| formula | symmetry | case | method | remark | calculated energy band gap [eV] | measured |
|---|---|---|---|---|---|---|
| monoclinic Mg₂ZrIn | C2/m, #12 | - | LDA | - | 0.00 | - |
| monoclinic Sb₂Te₂Se | P2₁/m, #11 | - | MS1 | doubtful: the gap is so narrow that the bands may be crossed or inverted | 0.11 | Sb2Te2Se (alloy, R-3m): band gap = 0.38 eV (4.2 K, infrared transmission) |
| wurtzite cadmium monoxide | P6₃mc, #186 | +4.5% biaxial strain in the (10-10) plane, other dimensions held | HSE06 | - | 1.02 | unstrained CdO (rock-salt, Fm-3m): band gap = 0.8 eV (298 K, indirect) |
| TiAu4 | I4/m | +2.4% biaxial strain in the (110) plane, other dimensions held | GGA-PBEsol | - | 0.00 | - |
| cubic SrScIr₄ | F4̄3m, #216 | on the lattice of SrYIr4 | HISS | - | 0.00 | - |
| tetragonal K₄GaBr₅ | I4, #79 | +1% biaxial strain in the (001) plane | HSE06 | - | 4.37 | - |
| wurtzite ZnSe | P63mc | - | r2SCANh | - | 2.53 | band gap = 2.79 eV (single crystal, 295 K, photoconductivity maximum) |
| hexagonal MgGa₂ | P6̄2m, #189 | - | GGA-PBEsol | - | 0.00 | - |
| Be3ZnSe4 | P-43m | +1.5% biaxial strain in the (110) plane | HSE06 | - | 3.51 | - |
| Mg3CdO4 | Cmmm | - | SG4 | - | 2.24 | - |
| rhombohedral MnHfF₆ | R3̄, #148 | - | GGA-PBEsol | - | 2.64 | - |
| rhombohedral KCa₂InBr₆ | R3, #146 | - | HSE06 | - | 4.41 | - |
| trigonal Zr₂PtS₆ | P3̄m1, #164 | - | HSE06+D3 | - | 1.34 | - |
| Hf2MoTl | Cmmm | - | HSE03 | - | 0.00 | - |
| orthorhombic VMoP₂ | Pmc2₁, #26 | 2 + 2 superlattice | PBEsol+DMFT | - | 0.00 | - |
| Al2PAs | Pmc21 | +1% uniaxial strain along [100] | DSH | - | 2.49 | - |